MgZn4 in C2/m, neutral Zn-on-Mg antisite, 30-atom cell by r2SCAN+D3(BJ)-ATM => density of electronic states g(E) within roughly 0.4 eV on either side of the Fermi level 0.285 states/eV per atom
Ti4MoC4 in I4/m, tetragonal, (001) slab, slab thickness = 4.3 Å by r²SCAN => vacuum work function 3.75 eV
ilmenite-type MgGeO3 in R-3, Hf substituting for Mg, 1 in 8 by r²SCAN => theoretical width of the largest electronic gap close to EF 2.867 eV, theoretical HOMO-LUMO gap 1.722 eV [experimental value: undoped MgGeO3 (Pbca): optical gap 5.68 eV (polycrystal, 295 K, diffuse reflectance)]
MnFe7 in I4/mmm, tetragonal by PBEsol+DMFT => largest long-lived d-shell local moment in the paramagnetic state 2.434 Bohr magnetons, max. d-shell μ_inst 2.972 Bohr magnetons
CoAu5In4 in Cm, monoclinic, (010) slab, slab thickness = 8.8 Å by HSE06 => density of electronic states g(E) within roughly 0.2 eV on either side of the Fermi level 0.296 states/eV per atom, DOS spin polarization near EF -5.41 %, maximum spin magnetic moment on a single atom 2.003 Bohr magnetons
InGa5As5Sb in Pm, monoclinic, As_i⁰, 24-atom cell, μi = μi(pure element) by HSE06 (remark: doubtful: it includes the strain energy of another functional's geometry) => formation energy E_f 3.32 eV
TaMoSe2Te2 in P3m1, trigonal, Sb_Te (site 1 of 4), 1 out of 12 by rVV10 (remark: doubtful) => total spin magnetic moment of the cell 0.787 Bohr magnetons, maximum spin magnetic moment on a single atom 0.145 Bohr magnetons
LiCNS in Pnma, orthorhombic, Se_S, 1 out of 16 by HSE06 => energy of substitution 0.51 eV
silicon diselenide in P-4m2, tetragonal, 2D sheet, 3L by LDA => ionization potential 4.60 eV
bismuth selenobromide in P63mc, hexagonal, 2D sheet, 3L by PBEsol+D3 (remark: doubtful) => ionization potential 6.47 eV
La2Y2Lu2O9 in P-3m1, trigonal by HSE06 => length of lattice vector a 3.720 angstrom, c-axis lattice parameter 17.75 angstrom
NiSnSb in R-3m, rhombohedral, (0001) slab, slab thickness = 7.0 Å by PBEsol => density of electronic states g(E) within roughly 0.2 eV on either side of the Fermi level 0.670 states/eV per atom
Ta4Mn in I4/m, tetragonal by r2SCAN+rVV10 => mean atomic volume 16.4 Å³/atom
AgSn2Bi in P21/m by r²SCAN => density of electronic states g(E) within roughly 0.2 eV on either side of the Fermi level 0.426 states/eV per atom
InGa5Al2As8 in C2, monoclinic by PBEsol => direction-averaged hole mass mh (harmonic mean) 0.104 m_0, In3AlAs4–Ga3AlAs4 mixing energy (I-42m endmembers as reference) 6.377 meV/atom
TiNbMo4Ru2 in R-3m, rhombohedral, (11-20) slab, slab thickness = 4.4 Å by r2SCAN+D3(BJ)-ATM => vacuum work function 4.39 eV